Calculated properties

[DFT-r2SCAN] LuZn2SbSO5 [P1]: directional harmonic mean hole mass ⟨1/mh*⟩⁻¹ = 1.161 m_0
[DFT-HSE06] Cs2F4Sr [I4/mmm, #139], (001)-plane biaxial strain: -0.5%: lowest q = 0 optical phonon frequency ν_opt (minus sign if imaginary) = 32.85 cm⁻¹
[OFR2] Cr2Ti [Fd-3m, #227]: atomic volume = 12.9 Å^3/atom; vs experimental value: Cr2Ti (P63/mmc): volume 14.05 Å³/atom (diffraction)
[SevenNet-0 (machine-learned potential)] lithium gallate [R-3m, #166]: heat of formation = -1.81 eV atom⁻¹